Calculated properties

Calculations on CuGaTeS in I212121 with r²SCAN+rVV10 yield a rigidity modulus of 31 GPa and a modulus of elasticity of 81 GPa. With DFT (r2SCAN), we obtain for CrP2O7 in P21 a wavenumber of the lowest optical phonon at the Γ point of 75 cm⁻¹. With Boltzmann equation in r²SCAN+rVV10, with Ca's mass set to 24.3, we obtain for CaBeSn2As4 (calcium beryllium tin arsenide) in I-4 (temperature: 300, mass of: Ca, mass: 24.3) a share of κ_lat due to interband phonon tunnelling at room temperature (r2SCAN, Boltzmann equation, mass substitution on one element) of 3.70 %, a four-phonon contribution to the total scattering rate of heat-carrying phonons at room temperature with one element's mass modified (BTE, r2SCAN) of 11.7 %, a Λ50 at room temperature (phonon BTE, r2SCAN, mass of one element changed) of 13.3 nm, a κL along a at room temperature (BTE, r2SCAN, one element's mass modified) of 2.31 W/(m K), a b-axis lattice thermal conductivity at room temperature (BTE, r2SCAN) with the atomic mass of one element changed of 2.31 W/(m K) and a κph ∥ c (300 K, phonon BTE, DFT-r2SCAN, modified mass for one element) of 1.79 W/(m K). Calculations on perovskite KZnF3 with DFT (r2SCAN) yield a bulk modulus B of 85 GPa. Experiment gives it a bulk modulus of 77.6 GPa (from measured elastic constants). With hybrid DFT (HSE06), we obtain for Ho2MgTiO6 in P21/c a maximum directional lattice thermal conductivity κ_lat at room temperature (BTE with HSE06 force constants) of 4.62 W/(m K). Calculations on FeNi5P (iron nickel phosphide) in P4/mmm with DFT (r2SCAN) yield a formation enthalpy of -0.3 eV per atom. Calculations on Y2SiSe in I41/amd with DFT (r2SCAN) (remark: without scattering by electrons; metallic, and in good metals electrons carry most of the heat; the lattice part leaves out scattering by electrons, so may be too high) yield a r2SCAN phonon thermal conductivity in the a direction at room temperature from Boltzmann transport theory of 22.51 W/(m K), a κL along b at room temperature (r2SCAN, phonon BTE) of 22.51 W/(m K), a κL,c(300 K) from DFT (r2SCAN) + phonon BTE of 19.48 W/(m K), an isotopically pure average lattice thermal conductivity at room temperature (r2SCAN, BTE) of 22.40 W/(m K) and a lattice thermal conductivity along the most conductive direction at room temperature (BTE, r2SCAN) of 22.51 W/(m K). With hybrid DFT (HSE06), we obtain for Tl3SiTe3 in P-1 a min[E_CB2(k) − E_CB1(k)] for k near the CBM (HSE06, up to 5 eV) of 0.05 eV. Calculations on Ruddlesden–Popper Ca3Mn2O7 in Cmc21 with hybrid DFT (HSE06) (remark: without scattering by spins) yield a lattice thermal conductivity along the a axis at room temperature from the Boltzmann transport equation with HSE06 of 4.21 W/(m K), a HSE06-BTE κl ∥ b at room temperature of 4.65 W/(m K), a BTE-predicted c-direction phonon thermal conductivity κph at room temperature in HSE06 of 5.09 W/(m K), a direction-averaged LTC in the isotopically pure limit at room temperature (phonon BTE at the HSE06 level) of 4.66 W/(m K) and a maximum directional lattice thermal conductivity κ_lat at room temperature (BTE with HSE06 force constants) of 5.09 W/(m K). Calculations on Sc4Pt3Al16 intermetallic in P4/mmm with DFT (r2SCAN) yield a volume of 17 Å3/atom. With DFT (PBEsol), we obtain for ordered Hf0.25Zr0.75N in Pm-3m a ρph(300 K) along the most conductive axis of 10.85 μΩ·cm, a maximum-to-minimum directional resistivity ratio of 1.00, an electron-phonon resistivity at 77 K in the Ziman approximation of 0.99 μΩ·cm, a phonon-limited temperature coefficient of resistivity α (300 K) of 0.434 % per K, a Drude transport lifetime τtr at room temperature of 5.7 fs and a plasma frequency (PBEsol) of 8.93 eV. With DFT (r2SCAN), we obtain for Sr2NiNbO6 (strontium nickel niobium oxide) in I4/m a ratio of the second-largest to the largest principal plasma energy of 1, a solar absorptance αs (flat surface) of 82 %, a visible light transmittance of a film 10 nm thick of 84 %, a negative of the ratio of the real to the imaginary part of the permittivity at 633 nm of 0.00, a power reflection coefficient at 633 nm of 14 % and a difference in reflectivity between polarization directions at a wavelength of 633 nm of 1 points.